First-principles data

[DFT-PBEsol] SrPbO2 (space group Pmmn): volume per atom = 21 Å3/atom
[DFT-r2SCAN] half-Heusler TiPtGe (space group F-43m), -1.5% biaxial strain in the (110) plane: ρ = 10.14 g/cm^3, average distance from each atom to its closest neighbor = 2.547 Å, d_min(Pt–first shell) = 2.546 Å, longest Pt bond length in the first coordination shell = 2.575 Å, perpendicular strain ε_⊥ along the (110) normal = 1.272 %
[PBEsol+DMFT] Li3RhO4 (space group Cmmm), under biaxial strain of +2% in the (010) plane: largest paramagnetic-state d-shell local moment at long times = 1.163 μ_B, largest equal-time local magnetic moment of any d shell = 1.732 μ_B
[BEEF-vdW] anticotunnite Li2S: volume per atom = 14 Å3/atom; vs expt.: Li2S (Fm-3m): volume 15.62 Å³/atom (diffraction)
[DFT-PBEsol] Sn4Se3Te (space group R-3m), under biaxial strain of -0.75% in the (0001) plane: volume per atom = 27 Å3/atom
[DFT-HSE06] brannerite-type MnV2O6 (space group C2/m): calculated band-gap energy = 1.9 eV; vs expt.: band gap 1.31 eV (powder, diffuse reflectance)
[DFT (LDA)] HfTaGe (space group Ima2): formation energy from the elements = -0.5 eV/atom
[DFT-r2SCAN] ScVO4 (space group P2/c), under uniaxial strain of -2.4% in the [010] direction, other dimensions fixed (remark: doubtful: two programs disagree under PBEsol): ε(0) = 29
[PBEsol+SOC] HfMoCo4 (space group F-43m): calculated band-gap energy = 0.0 eV
[optB88-vdW] Ta2W2Cu (space group I4/mmm): volume per atom = 16 Å3/atom
[DFT-PBEsol] AgAlS2 (space group Pna21), at 2 GPa: lowest q = 0 optical phonon frequency ν_opt (minus sign if imaginary) = 34.77 cm⁻¹, mean clamped-ion dielectric constant = 6.145, zero-frequency electronic refractive index (directional average) = 2.479; vs expt.: AgAlS2 (chalcopyrite, I-42d) at ambient pressure: refractive index 2.3
[r²SCAN+SOC] AuCu4InSn2 (space group Pmm2): calculated band-gap energy = 0.0 eV
[SG4] SnGe2Si5 (space group P-42m), under uniaxial strain of +2% in the [001] direction, other dimensions fixed: E_strain = 3.260 meV/atom, uniaxial stress σ (positive in tension) = 2.471 GPa
[DFT-HSE06] Sc2NiSb (space group Amm2), lattice fixed to that of Sc2NiAs: calculated band-gap energy = 0.0 eV
[DFT-PBEsol] Ba3SnS4 (space group Pmm2), at 6 GPa (remark: without LO-TO splitting): highest Γ-point phonon frequency = 283 cm⁻¹
[PET-MAD-S 1.6 (machine-learned potential)] Ta2NbSb (space group P42/mmc): formation energy from the elements = -0.2 eV/atom